Crystal	Space group	Method	V/N [Å3/atom]	experiment
RbO	Immm	PBE+D3(BJ)	22	-
ordered Sc0.25In0.25Al0.5N	Pm	PET-OMAD-S (machine-learned potential)	12	-
YBiCl6	P4/mmm	LDA	36	-
ordered Sr0.5Ca0.5Cd2Sb2	C2/m	AM05	29	-
ordered Zr0.5Ti0.5O2	I-4m2	PET-MAD-S 1.6+D3(BJ) (machine-learned potential)	13	-
Al2B2Sb3P	Fmm2	MACE-MPA-0 (machine-learned potential)	21	-
PaSb2	P4/nmm	r2SCAN	27	-
chalcopyrite ZnGeAs2	-	PET-OMat-S (machine-learned potential)	24	volume 22.40 Å³/atom (diffraction)
CuPtAl6	P4/mmm	PBE	15	-
ZrSn2GeSi2N8	Pm	PBEsol	14	-
BaTa2O6	Pbam	SevenNet-l3i5+D3(BJ) (machine-learned potential)	14	-
WHfO4	Pmmm	PET-MAD-S 1.6 (machine-learned potential)	12	-